DFT results

[HSE06] Ag3Na3Sb2 (R-3m, No. 166): calculated bandgap energy = 0.72 eV
[HLE17] Al8P4As3Sb (P3m1, No. 156), uniaxial strain ε = -2.25% along [11-20]: calculated bandgap energy = 0.97 eV
[HSE06] TiV2SiC4 (P3m1, No. 156), keeping the Ta2TiSiC4 lattice: calculated bandgap energy = 0.00 eV
[HSE06] lanthanum monoxide (LaO) (Fddd, No. 70): calculated bandgap energy = 0.00 eV; vs experiment: LaO (NaCl type, Fm-3m): band gap 0 eV (metallic, no gap)
[BEEF-vdW] Ge2SSeTe2 (P3m1, No. 156): calculated bandgap energy = 0.00 eV
[HSE06] Zn2LaMg2 (I4/mmm, No. 139), -3% equibiaxial strain in (110): calculated bandgap energy = 0.00 eV
[LDA+SOC] HfNb2Se6 (P-31m): calculated bandgap energy = 0.00 eV
[PBEsol+DMFT] cubic FeBaO3: calculated bandgap energy = 0.00 eV
[HSE06+D3(BJ)] gallium selenide (GaSe) (Cm, No. 8): calculated bandgap energy = 1.33 eV; vs experiment: GaSe (phase not stated): band gap 2.09 eV (298 K)
[HLE16] chalcopyrite silver aluminum selenide, external pressure of 1.5 GPa: calculated bandgap energy = 2.57 eV; vs experiment: AgAlSe2 (I-42d) at ambient pressure: band gap 2.55 eV
[HSE06] FeB-type MnB (Pnma), -1% biaxial strain in the (100) plane: calculated bandgap energy = 0.00 eV; vs experiment: unstrained MnB (Pnma): band gap 0 eV (a metal, no gap)
[r2SCAN+SOC] CuIr2Ba (R3m, No. 160): calculated bandgap energy = 0.00 eV